tetragonal YNbO4 (I41/a), -2% biaxial strain in the (001) plane by DFT-r2SCAN → median optical excitation energy 8.719 eV, E(ε) − E(0) 11.76 meV atom⁻¹, mean in-plane stress σ$_{∥}$ (positive = tensile) -7.512 GPa
TlScK$_{2}$I$_{6}$ (R3, rhombohedral) by DFT-PBEsol (remark: doubtful) → directional harmonic mean hole mass ⟨1/m$_{h}$*⟩⁻¹ 1.234 m_e
Kr (P63/mmc) by HSE06+D3 → calculated E$_{gap}$ 8.64 eV [experimental value: Kr (solid, Fm-3m): band gap = 11.61 eV]
Fe$_{6}$O (P$\bar{3}$1m, trigonal) by TM → DOS within ~0.2 eV of E$_{F}$ 0.772 states/eV per atom, spin polarization near the Fermi level -65.64 %, largest on-site spin moment 2.713 μB
Hf4N3 (R-3m), +3% biaxial strain in the (0001) plane by LAK → DOS within ~0.2 eV of E$_{F}$ 0.282 states/eV per atom
Rb$_{2}$SBr$_{4}$ (I4/mmm, tetragonal), +4.5% shear strain between [100] and [001] by DFT-HSE06 (remark: doubtful: two programs disagree under PBEsol) → directional harmonic mean hole mass ⟨1/m$_{h}$*⟩⁻¹ 7.031 m_e
NaCrS2 (P-3m1) by DFT-r2SCAN → V/N 18.0 Å³ per atom [experimental value: NaCrS2 (R-3m): volume = 17.77 Å³/atom (300 K, diffraction)]
TiTaNb2W4 (C2/m) by DFT-r2SCAN → DOS within ~0.2 eV of E$_{F}$ 0.959 states/eV per atom
W$_{5}$Ti$_{4}$ (P$\bar{3}$m1, trigonal), +2% biaxial strain in the (10-10) plane, other dimensions held by DFT-r2SCAN → DOS within ~0.2 eV of E$_{F}$ 1.232 states/eV per atom, E(ε) − E(0) 17.23 meV atom⁻¹, mean in-plane stress σ$_{∥}$ (positive = tensile) 8.130 GPa
antimony tritelluride (I4$_{1}$md, tetragonal) by DFT-PBEsol → D$_{calc}$ 6.184 g/cc, average nearest-neighbor distance 2.909 Å, cell length a 7.234 Å, cell length c 12.85 Å, average distance from the Sb site to its 4 nearest neighbors 2.974 Å [experimental value: Sb2Te3 (rhombohedral, R-3m): density = 6.5 g/cm³]
MnPd (P4/mmm), at 3 GPa by DFT-HSE06 (remark: not the ground state) → DOS within ~0.2 eV of E$_{F}$ 0.324 states/eV per atom, spin polarization near the Fermi level -16.78 %, largest on-site spin moment 4.453 μB [experimental value: MnPd (CuAuI type, P4/mmm) at ambient pressure: ordered moment = 4.4 μB (for Mn, 298 K, neutron diffraction)]
Al$_{3}$RhPt$_{2}$ (P4/mmm, tetragonal) by BEEF-vdW → DOS within ~0.2 eV of E$_{F}$ 0.440 states/eV per atom
FeLa$_{2}$MgO$_{6}$ (C2/m, monoclinic), at 2 GPa by DFT-r2SCAN → cell length a 9.382 Å, length of lattice vector b 5.410 Å, cell length c 5.487 Å, D$_{calc}$ 6.638 g/cc, average nearest-neighbor distance 1.997 Å, volume strain ε$_{V}$ -1.108 %
TaGa$_{2}$SbO$_{8}$ (Cmmm, orthorhombic), at 3 GPa by DFT-HSE06 → calculated minimum direct band gap 3.614 eV
AlWTiC (P$\bar{3}$m1, trigonal), on the lattice of TiCrAlC by DFT-r2SCAN → average nearest-neighbor distance 2.225 Å, average distance from the W site to its 3 nearest neighbors 2.096 Å
Al$_{2}$Ga$_{2}$InP$_{5}$ (I$\bar{4}$m2, tetragonal), -4.5% biaxial strain in the (001) plane by r²SCAN+rVV10 → calculated minimum direct band gap 1.743 eV